In the lab, unstrained CuGaO2 (R-3m) shows a density of 6.034 g/cm³ (X-ray). At the DFT-PBE level, 2H-copper gallium oxide (P63/mmc) (+1.6% (0001) biaxial strain) shows a cell parameter a of 3.070 Å, a lattice constant c of 11.49 Å, a density of 5.851 g/cm3, a mean nearest-neighbor separation of 1.912 Å, a shortest Ga–X distance (X in the first shell) of 2.037 Å and a longest center-to-vertex distance in the Ga coordination polyhedron of 2.037 Å. At the DFT (LDA) level, In5GaAs6 (P-4m2) (remark: doubtful: it includes the strain energy of another functional's geometry) shows a formation energy of -0.21 eV atom⁻¹. According to MACE-MPA-0 (machine-learned potential), Sr3HfTi2O9 (P4/mmm) (+6.75% [100]/[001] shear strain) (remark: doubtful: the cells may differ in a second way, such as a distortion that only some of them made, so their differences needn't come from the stated change) has a strain energy of 16.28 meV atom⁻¹. According to DFT-PBE, GeSiC2 (R3m) (remark: without LO-TO splitting) has a maximum zone-center phonon frequency (no LO-TO splitting) of 897 cm-1. At the DFT (LDA) level, Co2PtNiSi4 (Pm) shows a volume of 12.2 Å3/atom. According to MACE-MPA-0 (machine-learned potential), RbLi4La (P6/mmm) (-2% strain applied along the [0001] axis) has a minimum optical phonon frequency ω_min at the Γ point (imaginary modes negative) of 25.24 cm-1. In the lab, unstrained LuBa2Cu3O6 (P4/mmm) shows a = 3.84, c = 11.841 Å (diffraction). At the DFT-r2SCAN level, LuBa2Cu3O6 (P4/mmm) (+2% (110) biaxial strain) shows a cell parameter a of 3.842 Å, a lattice constant c of 12.17 Å, a density of 6.810 g/cm3, a mean nearest-neighbor separation of 2.069 Å, a shortest Cu–X distance (X in the first shell) of 1.802 Å and a longest center-to-vertex distance in the Cu coordination polyhedron of 1.927 Å. At the DFT-PBE level, sodium lanthanum titanate (NaLaTi2O6) (P4/mmm) (at a pressure of 9 GPa) shows a calculated energy gap of 2.08 eV. At the rigid-ion Morse (force field) level, CoNiTi2O6 (R3) (+1% strain applied along the [0001] axis) shows a volume of 10.6 Å3/atom. At the DFT-PBE level, Bi3V3N8 (Pm) shows an average electron effective mass of 0.85 m_0. At the DFT-PBE level, GeBi2S2Te2 (I-4m2) shows a cell parameter a of 6.015 Å, a lattice constant c of 11.11 Å, a density of 6.694 g/cm3, a mean nearest-neighbor separation of 2.861 Å, a shortest Bi–X distance (X in the first shell) of 2.849 Å and a longest center-to-vertex distance in the Bi coordination polyhedron of 3.145 Å. At the r²SCAN+rVV10 level, ScGa2AlO6 (P-6m2) shows a minimum optical phonon frequency ω_min at the Γ point (imaginary modes negative) of 59.43 cm-1. According to DFT-r2SCAN, PdAl (Pm-3m) (constrained to the PdCu lattice) has a density of electronic states g(E) within roughly 0.2 eV on either side of the Fermi level of 0.287 states/eV per atom, a ⟨v_F⟩ of 10.57 10⁵ m/s, a shear modulus (VRH average) of 75.04 GPa, a Young's modulus (Voigt–Reuss–Hill average) of 203.3 GPa, a stiffness matrix element C11 of 283.5 GPa and a stiffness matrix element C12 of 208.7 GPa. At the PET-MAD-S 1.6 (machine-learned potential) level, W2TiGeSi5 (I4mm) shows a shear modulus (VRH average) of 141.4 GPa, a Young's modulus (Voigt–Reuss–Hill average) of 331.9 GPa, a stiffness matrix element C11 of 294.0 GPa, a stiffness matrix element C12 of 127.8 GPa, a stiffness matrix element C13 of 77.11 GPa and a stiffness matrix element C33 of 372.9 GPa. At the DFT-PBEsol level, barium iron niobate (Ba2FeNbO6) (P4/mmm) (biaxially strained by +1.5% in the (001) plane, cell otherwise fixed) shows a mean nearest-neighbor separation of 2.156 Å, a shortest O–X distance (X in the first shell) of 1.958 Å and a longest center-to-vertex distance in the O coordination polyhedron of 2.173 Å. At the PBE+D3(BJ) level, TiSnS2Se2 (P3m1) shows a calculated energy gap of 0.00 eV. According to DFT-PBEsol, LaYAl2O6 (Pm) has an average electron effective mass of 0.48 m_0. According to DFT-PBE, CrVO4 (Cmmm) has a cell parameter a of 6.360 Å, a lattice constant b of 6.432 Å, a lattice constant c of 2.882 Å, a density of 4.702 g/cm3 and a mean nearest-neighbor separation of 1.916 Å. Experiment gives PtCu3 (Pm-3m) a formation enthalpy of -43.19 kJ/mol, or -0.1119 eV/atom (powder, direct synthesis calorimetry). According to LAK, Cu3Au-type PtCu3 has a formation energy of -0.20 eV atom⁻¹. According to DFT-PBE, Bi2FeAlO6 (R3) (+0.75% biaxial strain in the (0001) plane) (remark: doubtful) has an average electron effective mass of 7.27 m_0. According to PET-OMat-S (machine-learned potential), PdCoTe2Se2 (P2/m) has a B_0 of 44 GPa. According to rVV10, Sn2SeCTe5 (P3m1) has a volume of 29.4 Å3/atom. Experimentally, unstrained HfN (cubic, Fm-3m) has a shear modulus of 202 GPa. Experimentally, unstrained HfN (fcc, Fm-3m) has a Young's modulus of 530 GPa. According to DFT-PBE, hafnium nitride (HfN) (Fm-3m) (constrained to the TiN lattice) has a density of electronic states g(E) within roughly 0.2 eV on either side of the Fermi level of 0.252 states/eV per atom, a ⟨v_F⟩ of 12.43 10⁵ m/s, a shear modulus (VRH average) of 253.1 GPa, a Young's modulus (Voigt–Reuss–Hill average) of 658.8 GPa, a stiffness matrix element C11 of 1256 GPa and a stiffness matrix element C12 of 201.7 GPa. At the DFT-PBE level, MgAl2CGe (P3m1) (+2.4% strain applied along the [0001] axis) shows a density of electronic states g(E) within roughly 0.2 eV on either side of the Fermi level of 0.225 states/eV per atom, a strain energy of 2.504 meV atom⁻¹ and an applied uniaxial stress (σ > 0 for tension) of 1.970 GPa.